Compound, Symmetry, Case, Functional, Remark, Volume [A^3/atom], expt.
B1 BaSe, -, at 2 GPa, PET-OMat-S+D3(BJ) (machine-learned potential), -, 34.4, BaSe (Fm-3m) at ambient pressure: volume = 35.94 Å³/atom (diffraction)
HfZrS₂Se₂, "P3m1, #156", biaxially strained by +1.2% in the (0001) plane, LDA, -, 22.6, -
2H-WS₂, "P6₃/mmc, #194", -, LDA, -, 17.1, volume = 17.68 Å³/atom (diffraction)
Mg₅ZnS₆, "C2/m, #12", -1% uniaxial strain parallel to [100], r²SCAN, -, 17.2, -
In8P3As5, Pm, Pm order with 46% unlike pairs, GFN1-xTB (tight binding), -, 27.5, -
paraelectric LiTaO₃, -, at 4 GPa, PBEsol, -, 10.4, "LiTaO3 (R3c) at ambient pressure: volume = 10.57 Å³/atom (293 K, diffraction)"
La₂AlRuO₆, "P4/mmm, #123", -, LDA, -, 11.2, -
SbGaSe₂Te, "Cm, #8", -, rev-vdW-DF2, -, 26.3, -
IrCu₃, "I4/mmm, #139", -, PBE, -, 12.7, -
Mo3ReS5Se3, P3m1, +2% uniaxial strain along [1-100], PBE+D3(BJ), -, 18.4, -
Cu₄Mn₄PAs₃, "Amm2, #38", biaxially strained by +1% in the (001) plane, PBEsol, not the ground state, 13.2, -
TlAl₂CAs, "P4mm, #99", biaxially strained by +1% in the (001) plane, PET-OMat-S (machine-learned potential), -, 21.2, -
ZrTiN2, Pmmn, -, LDA, -, 10.5, -
ZnCo₂S₄, "Fd3̄m, #227", -, RPBE, -, 16.4, -
WSeS, "Cm, #8", biaxially strained by +2% in the (001) plane, GFN1-xTB (tight binding), -, 18.4, -
TaP, "P6₃mc, #186", -, PBEsol, -, 18.7, -